PBE run on β-MnO2 in P42/mnm, no. 136, pressure: 5 GPa finished: atomic volume = 9.4 Å³ per atom; vs experiment: MnO2 (P42/mnm) at ambient pressure: volume = 9.30 Å³/atom (diffraction)
LDA run on Mg2CdZn2O5 in R3m finished: conduction-band effective mass = 0.17 m_e
LDA run on C2MnV in P-6m2, no. 187 (remark: doubtful) finished: Fermi velocity averaged over the Fermi surface = 2.430 10⁵ m/s
LAK run on O4SnZn3 in P3m1, no. 156 (remark: doubtful: so small a gap may close between the k-points) finished: calculated band gap = 0.02 eV
PBEsol run on Co2CuNb in P4/mmm, no. 123 finished: atomic volume = 11.9 Å³ per atom
PBE run on Ag3Ni3Sn2 in Pmm2, no. 25 finished: formation energy from the elements = 0.05 eV per atom
WC run on B2CoNi in Pmn21, no. 31 (remark: doubtful: it includes the strain energy of another functional's geometry) finished: formation energy from the elements = -0.35 eV per atom
r2SCAN0 run on Bi2LaLi3 in P-3m1, no. 164, (0001) in-plane biaxial strain of -2% finished: calculated E_g^dir = 1.840 eV
PBEsol run on HfSnTe4, 2D sheet (remark: without LO-TO splitting) finished: highest phonon wavenumber at q = 0 (without LO–TO splitting) = 168 cm-1
PBEsol run on HfScAuGa in F-43m finished: formation energy from the elements = -0.53 eV per atom
CHGNet 0.3.0 (machine-learned potential) run on ε-Bi2O3, (100) in-plane biaxial strain of +0.5% finished: atomic volume = 17.4 Å³ per atom; vs experiment: unstrained Bi2O3 (Pccn): volume = 17.62 Å³/atom (293 K, diffraction)
r2SCAN run on BaClF in P4/nmm, no. 129, in the unit cell of BaFBr finished: calculated E_g^dir = 6.032 eV